HSE06@PBE predicts that CsKH6SnO6 (space group R3) (+3% biaxial strain in the (0001) plane) has a calculated smallest direct gap of 5.467 eV.
DFT-PBEsol predicts that LuFe2B2C (space group I4/mmm) has a volume of 10.5 Å³/atom.
DFT-PBEsol predicts that Co2PBr (space group P-6m2) (-0.5% biaxial strain in the (0001) plane) has a volume of 13.8 Å³/atom.
rev-vdW-DF2 gives h-BN (space group P63/mmc) (-2% uniaxial strain along [1-100]) a calculated smallest direct gap of 3.585 eV. As measured, BN (hexagonal (layered), P63/mmc) has a smallest direct gap of 6.42 eV (film, 300 K, photocurrent excitation spectroscopy).
PBE+D3(BJ) predicts that Ag2PbGeO4 (space group P-3m1) (at 6 GPa) has a density of states within about 0.2 eV of the Fermi level of 0.346 states/eV per atom.
rSCAN gives CrMn2AlN (space group P4/mmm) (on the lattice of CrMn2GaN) a calculated band gap of 0.00 eV.
PW91 gives HfTaNbC3 (space group P-3m1) (P-3m1 order with 0% unlike pairs) (remark: doubtful: it includes the strain energy of another functional's geometry) an energy relative to the P3m1 order of 9.272 meV/atom.
DFT-r2SCAN gives barium zirconium tin oxide (Ba2ZrSnO6) (space group Fm-3m) (+3.6% shear strain between [001] and [110]) a calculated smallest direct gap of 4.812 eV. In experiments on unstrained BaZr0.5Sn0.5O3 (alloy, Pm-3m), the band gap is 4.2 eV (UV-vis diffuse reflectance at room temperature).
DFT-PBEsol predicts that O3-NaCrO2 (space group R-3m) (at 5 GPa) has a net magnetic moment of 0.75 μB/atom.
DFT-PBEsol gives InAl5N5P (space group P3m1) (remark: without LO-TO splitting) a highest zone-center phonon frequency of 810 cm-1.
HSEsol gives Ge5SSeTe3 (space group Cm) (+2% uniaxial strain along [010]) a calculated smallest direct gap of 0.915 eV.
DFT-PBE gives beta1-NiZn (+1% uniaxial strain along [110]) a lowest optical phonon at the zone centre (negative if imaginary) of 205.9 cm⁻¹.
DFT-PBE gives Ge3Si5C5Sn3 (space group R3m) (+1.5% biaxial strain in the (0001) plane) a density of states within about 0.4 eV of the Fermi level of 0.106 states/eV per atom, an energy relative to the unstrained cell of 4.683 meV/atom and a mean in-plane stress, positive in tension of 3.030 GPa.
r2SCAN+rVV10 predicts that PdAg3Sn4 intermetallic (space group P2/m) has a density of states within about 0.2 eV of the Fermi level of 0.329 states/eV per atom.
DFT (LDA) predicts that lead mercury sulfide (PbHgS2) (space group R-3m) (at 6 GPa) has a calculated band gap of 0.00 eV.
DFT-r2SCAN predicts that Sn2C3Si3 (space group Cm) has a density of 4.842 g/cm³, a mean distance to the nearest neighbour of 1.912 Å, a lattice constant a of 11.42 Å, a lattice constant b of 3.470 Å, a lattice constant c of 6.241 Å and a β of the conventional cell of 97.26 °.
DFT-PBEsol predicts that Mn2Fe2Co (space group Cm) (+1.2% biaxial strain in the (001) plane) (remark: doubtful) has a lattice constant a of 8.164 Å, a lattice constant b of 2.444 Å, a lattice constant c of 5.960 Å, a density of 9.037 g/cm³, a mean distance to the nearest neighbour of 2.424 Å and a shortest distance from Fe to its first shell of neighbours of 2.415 Å.
DFT-r2SCAN gives TaTi2C2Si (space group P3m1) (+4.5% shear strain between [1-100] and [11-20]) an energy relative to the unstrained cell of 9.141 meV/atom and a shear stress of 5.442 GPa.
DFT-PBE predicts that AuBi3 (space group P4/mmm) has a formation energy of 0.19 eV/atom.
GW (G0W0@PBE) predicts that ordered Sn0.5Ge0.5O (space group Cm) has a calculated smallest direct gap of 2.680 eV.
DFT-PBE predicts that WRuIr2O8 (space group Cmmm) (-1% biaxial strain in the (100) plane) has a volume of 11.0 Å³/atom.
PET-OMat-S (machine-learned potential) predicts that Cd4SeSTe2 (space group Pm) has a formation energy of -0.52 eV/atom.
DFT-PBE predicts that Li2NbTaO6 (space group R-3) (remark: without LO-TO splitting) has a highest zone-center phonon frequency of 868 cm-1.
LDA+U predicts that Mn5SbO12 (space group C2/m) (+3.6% biaxial strain in the (001) plane, other dimensions held) has a largest spin moment on one atom of 3.496 μB.
DFT-PBE gives barium magnesium sulfide (Ba2MgS3) (space group P-6) (remark: doubtful) a hole mass (harmonic mean over directions) of 1.434 m_e.
DFT-PBEsol gives wurtzite GaP (-0.75% biaxial strain in the (0001) plane) a mean electron effective mass of 0.32 m_e. Experiment gives unstrained GaP (zincblende, F-43m) an electron mass of 0.34 m_e.
DFT (LDA) predicts that HfFeNO (space group R3m) has a net magnetic moment of 0.75 μB/atom.
DFT-r2SCAN predicts that ordered ZnS0.6Se0.2Te0.2 (space group Imm2) has a mean electron effective mass of 0.16 m_e.
DFT-PBE predicts that MoN (space group P63/mmc) (+3% biaxial strain in the (0001) plane) has a lattice constant a of 2.944 Å, a lattice constant c of 11.21 Å, a density of 8.683 g/cm³, a mean distance to the nearest neighbour of 2.189 Å, a shortest distance from Mo to its first shell of neighbours of 2.175 Å and a longest distance from Mo to its first shell of neighbours of 2.230 Å. Measurements on unstrained MoN (phase not stated) find a density of 9180 kg/m³.
DFT (LDA) predicts that a two-dimensional (2D) nanosheet of AsTaSe4 (remark: doubtful) has a work function of 5.47 eV.
PET-MAD-S 1.6 (machine-learned potential) gives ordered Ge0.5Si0.5O2 (space group F-43m) a volume of 18.7 Å³/atom.
DFT-r2SCAN gives ordered CoNiSi0.5Ge0.5 (space group P-6m2) a net magnetic moment of 0.42 μB/atom.